According to AM05, Pt4Mn3Fe intermetallic (I4/mmm) (remark: not the ground state) has a density of states within about 0.2 eV of the Fermi level of 1.011 states/eV per atom, a spin polarisation near the Fermi level of -14.21 % and a largest spin moment on one atom of 3.536 μB.

According to PBEsol+SOC, bcc Sb (at 4 GPa) has a density of states within about 0.2 eV of the Fermi level of 0.574 states/eV per atom and a mean Fermi velocity of 14.86 10⁵ m/s.

At the GGA-PBEsol level, copper oxide (CuO) (P42/mmc) (+1.5% shear strain between [001] and [100]) shows a density of states within about 0.2 eV of the Fermi level of 0.546 states/eV per atom, a mean Fermi velocity of 3.054 10⁵ m/s, an energy relative to the unstrained cell of 0.064 meV/atom and a shear stress of 0.115 GPa.

According to GGA-PBEsol, Sr4AgCu3 intermetallic (Pmm2) (-0.5% uniaxial strain along [100]) has a density of states within about 0.2 eV of the Fermi level of 0.553 states/eV per atom, an energy relative to the unstrained cell of 0.076 meV/atom and a uniaxial stress, positive in tension of -0.143 GPa.

According to WC, VFeCo6 (P-6m2) (remark: doubtful) has a density of states within about 0.2 eV of the Fermi level of 1.196 states/eV per atom, a spin polarisation near the Fermi level of -30.12 % and a largest spin moment on one atom of 2.183 μB.

According to GGA-PBEsol, CuZnAs (P63mc) has a density of states within about 0.2 eV of the Fermi level of 0.092 states/eV per atom.

At the r²SCAN level, Cd3Zn2Se3Te2 (R3m) (at 1 GPa) shows a density of states within about 0.2 eV of the Fermi level of 0.215 states/eV per atom.

At the r2SCAN+SOC level, Y2Pt3PdCd2 intermetallic (P3m1) shows a density of states within about 0.2 eV of the Fermi level of 0.391 states/eV per atom.

According to HISS, TaCo4Al3 intermetallic (P4/mmm) has a density of states within about 0.2 eV of the Fermi level of 0.220 states/eV per atom.

At the r²SCAN level, Fe3Ir intermetallic (P4/mmm) (+3.6% biaxial strain in the (001) plane, other dimensions held) shows a density of states within about 0.2 eV of the Fermi level of 0.439 states/eV per atom, a spin polarisation near the Fermi level of -43.25 % and a largest spin moment on one atom of 3.234 μB.

According to r²SCAN, Cs2MoBr5I (I4mm) (on the lattice of Rb2MoBr5I) has a density of states within about 0.2 eV of the Fermi level of 0.326 states/eV per atom, a spin polarisation near the Fermi level of 99.99 % and a largest spin moment on one atom of 1.735 μB.

At the HSE06 level, HfCuSiP (P4/nmm) shows a density of states within about 0.2 eV of the Fermi level of 0.119 states/eV per atom.

According to r²SCAN, TiAl2 intermetallic (Pmmn) has a density of states within about 0.2 eV of the Fermi level of 0.633 states/eV per atom.

According to r²SCAN, shandite Co3Sn2S2 has a density of states within about 0.2 eV of the Fermi level of 0.295 states/eV per atom, a spin polarisation near the Fermi level of 98.19 % and a largest spin moment on one atom of 0.412 μB. When it is measured, the ordered moment is 0.32 μB (rhombohedral shandite-type, kagome Co layers, single crystal, for Co, 2 K, bulk magnetization).

According to MVS, GaMnRh2 intermetallic (P4/mmm) has a density of states within about 0.2 eV of the Fermi level of 0.481 states/eV per atom, a spin polarisation near the Fermi level of 45.41 % and a largest spin moment on one atom of 3.834 μB.

At the GGA-PBEsol level, cubic TaC shows a density of states within about 0.2 eV of the Fermi level of 0.310 states/eV per atom, a mean Fermi velocity of 9.573 10⁵ m/s, a shear modulus (Hill average) of 230.8 GPa, a Young's modulus (Hill average) of 566.6 GPa, an elastic constant C11 of 777.2 GPa and an elastic constant C12 of 131.5 GPa. Measurements on it find a shear modulus of 220 GPa (B1, 300 K), a Young's modulus of 560 GPa, a C11 of 550 GPa (B1, single crystal, neutron data) and a C12 of 150 GPa (B1, single crystal, neutron data).